Q: What does PBE give for Pb2Si3C4Ge (P3m1)?
A: The mean density of states in a window of roughly ±0.2 eV centred on EF is 0.154 states/eV per atom.

Task: estimate the LDA result for the hafnium vanadium selenide HfVSe4 (Cmmm).
Answer: mean density of states in a window of roughly ±0.2 eV centred on EF 0.679 states/eV per atom, spin polarisation in the vicinity of the Fermi level 81.68 % and highest spin magnetic moment among all atomic sites 1.128 Bohr magnetons

Task: estimate the rev-vdW-DF2 result for the tantalum molybdenum sulfide TaMoS4 (P-6m2) (biaxially strained by -0.75% in the (0001) plane).
Answer: mean density of states in a window of roughly ±0.2 eV centred on EF 0.392 states/eV per atom

Task: estimate the PBEsol result for intermetallic RuCu2Al (Fm-3m).
Answer: mean density of states in a window of roughly ±0.2 eV centred on EF 0.595 states/eV per atom, Fermi-surface average of vF 3.801 10⁵ m/s, elastic stiffness constant C11 180.7 GPa, elastic stiffness constant C12 194.1 GPa, elastic stiffness constant C44 110.0 GPa and orientationally averaged unscreened plasma frequency 4.819 eV

Q: What does PBEsol give for face-centered cubic Cd?
A: The mean density of states in a window of roughly ±0.2 eV centred on EF is 0.378 states/eV per atom, the Fermi-surface average of vF is 14.48 10⁵ m/s, the elastic stiffness constant C11 is 87.49 GPa, the elastic stiffness constant C12 is 47.58 GPa and the elastic stiffness constant C44 is -3.73 GPa.

Q: What does PBEsol give for the tin antimonide SnSb (Pmna) (biaxially strained by -1% in the (001) plane) (remark: doubtful: the k-mesh, or the interpolation on it, may be too coarse)?
A: The mean density of states in a window of roughly ±0.2 eV centred on EF is 0.521 states/eV per atom.

Task: estimate the PBEsol result for intermetallic CoPd (Pm) (+6.75% shear, axes [001] and [010]).
Answer: mean density of states in a window of roughly ±0.2 eV centred on EF 1.030 states/eV per atom, spin polarisation in the vicinity of the Fermi level -70.63 %, highest spin magnetic moment among all atomic sites 1.920 Bohr magnetons, energy relative to the unstrained structure 12.03 meV/atom and τ_shear 4.450 GPa
Experiment gives unstrained Co0.5Pd0.5 (alloy, Fm-3m) an ordered moment of 1.97 μB (for Co, magnetic diffuse neutron scattering).

Task: estimate the WC result for TiMoGeSi3 (Amm2).
Answer: mean density of states in a window of roughly ±0.2 eV centred on EF 0.423 states/eV per atom

Task: estimate the AM05 result for the gold chromium iron oxide AuCr2FeO4 (C2/m).
Answer: mean density of states in a window of roughly ±0.2 eV centred on EF 0.479 states/eV per atom, spin polarisation in the vicinity of the Fermi level -96.77 % and highest spin magnetic moment among all atomic sites 3.046 Bohr magnetons

Task: estimate the r2SCAN result for Ti9Nb (P-6m2) (+1.5% uniaxial strain along [0001]).
Answer: mean density of states in a window of roughly ±0.2 eV centred on EF 1.083 states/eV per atom, energy relative to the unstrained structure 1.729 meV/atom and uniaxial stress σ (positive in tension) 2.329 GPa

Task: estimate the revPBE result for the tungsten molybdenum oxide WMoO6 (P4/mmm) (remark: doubtful).
Answer: mean density of states in a window of roughly ±0.2 eV centred on EF 0.074 states/eV per atom

Task: estimate the PBEsol result for AgCu2In (F-43m).
Answer: mean density of states in a window of roughly ±0.2 eV centred on EF 0.267 states/eV per atom and Fermi-surface average of vF 12.82 10⁵ m/s